Within sX-LDA, ordered Zn0.75Hg0.25Se0.5Te0.5 [#38] (constrained to the Cd3HgSe2Te2 lattice) is found to have a computed band gap of 0.56 eV.

RbCuWO4 [#82] (+3% (001) biaxial strain, out-of-plane dimension fixed) was studied in HSE06, where its computed band gap equals 3.04 eV.

Within AK13, tungsten(IV) selenide [#187] (under 8 GPa pressure) is found to have a computed band gap of 1.42 eV. In experiments on WSe2 (P-6m2), the optical gap is 1.66 eV (film, 1 layer, 300 K, micro-photoluminescence).

Within r2SCAN, LiBaPb3B3N6 [#166] is found to have a computed band gap of 0.75 eV.

Within HSE06, Fe7Ge [#139] is found to have a computed band gap of 0.00 eV.

TiSeS4 [#10] was studied in r2SCAN0, where its computed band gap equals 1.60 eV.

Within MS-PBEl, Ta3WS6 [R3] (+2.4% uniaxial strain along [11-20]) is found to have a computed band gap of 0.00 eV.

BeHg3Te4 [P-4m2] was studied in HSE06, where its computed band gap equals 0.56 eV.

Within r2SCAN+D3(BJ), C4H5N3O2 [#1] (under 2 GPa pressure) is found to have a computed band gap of 2.30 eV.

Within HSE06, ST12 germanium (+3% (100) biaxial strain, out-of-plane dimension fixed) is found to have a computed band gap of 0.71 eV.

Within HSE06, Cs2Rb2HgSb2 [#166] (-1% (0001) biaxial strain) is found to have a computed band gap of 1.27 eV.

C12H12Br2Cl2AuN2 [#2] was studied in HSE06+D3(BJ) (remark: doubtful: the cells may be in different spin or electronic states, so their differences needn't come from the stated change), where its computed band gap equals 0.00 eV.

Within HSE06, YPd2Sn2 [P4/nmm] is found to have a computed band gap of 0.00 eV.

Fe6In2SnPb3 [#44] (under 3 GPa pressure) was studied in HSE12 (remark: not the ground state), where its computed band gap equals 0.00 eV.

Within HSE06, CoPtPd2Si5 [#156] (uniaxial [0001] strain of -1.5%) is found to have a computed band gap of 0.00 eV.

Within revTPSS, HgPbSTe [R3m] is found to have a computed band gap of 0.21 eV.

Within evGW@r2SCAN, Ca3SiO [Imma] (+2% uniaxial strain along [100], other dimensions held) is found to have a computed band gap of 0.93 eV. In the lab, unstrained Ca3SiO (Imma) shows a band gap of 0.87 eV (powder, diffuse reflectance).

RbSr2BiO5 [#71] was studied in DD-RSH-CAM, where its computed band gap equals 4.30 eV.

LaFe4Al8 [#139] (under 5 GPa pressure) was studied in HISS, where its computed band gap equals 0.00 eV.

Within HISS, ordered Ag2Sn0.5Si0.5S3 [#8] ([100], [010] shear strain component = +4.5%) is found to have a computed band gap of 1.50 eV.

Within r2SCAN, Ru3Ni [Cmmm] (on the lattice of Fe3Ni) is found to have a computed band gap of 0.00 eV.

tungstia [#113] was studied in DD-RSH-CAM, where its computed band gap equals 3.05 eV. As measured, WO3 (phase not stated) has a band gap of 2.8 eV (indirect, approximate).

NbAl2Co [#139] (spin-unpolarized) was studied in r2SCAN, where its computed band gap equals 0.00 eV.

C12H12CrO6 [R3] was studied in RS-DDH, where its computed band gap equals 5.87 eV.